First-principles data

PET-OMAD-S (machine-learned potential) run on Hg2PbS4Zn (space group R3m, no. 160) finished: average volume per atom = 25.5 Å³/atom
r2SCAN+D3(BJ) run on wurtzite InSb (space group P63mc) finished: average volume per atom = 34.7 Å³/atom [observed: InSb (F-43m): volume = 33.98 Å³/atom (diffraction)]
hybrid DFT (HSE06) run on AsBaMn (space group P4/nmm, no. 129), at 4.5 GPa (remark: doubtful: it relaxed to a cell whose proportions differ from the given one's by over 8%) finished: average volume per atom = 24.3 Å³/atom
MACE-MPA-0 (machine-learned potential) run on CuSrTe2 (space group Cmcm, no. 63) finished: average volume per atom = 32.6 Å³/atom
SevenNet-0 (machine-learned potential) run on As2BaMg2O8 (space group R-3, no. 148) finished: average volume per atom = 13.8 Å³/atom
DFT (PBEsol) run on Ca2CoRuSn4 (space group Amm2, no. 38), +0.5% (001) biaxial strain finished: average volume per atom = 21.3 Å³/atom
DFT (PBEsol) run on Ga6K (space group Pm-3m, no. 221) finished: average volume per atom = 30.8 Å³/atom
DFT (PBEsol) run on GdScSi (space group I4/mmm, no. 139), +1.5% (001) biaxial strain finished: average volume per atom = 22.9 Å³/atom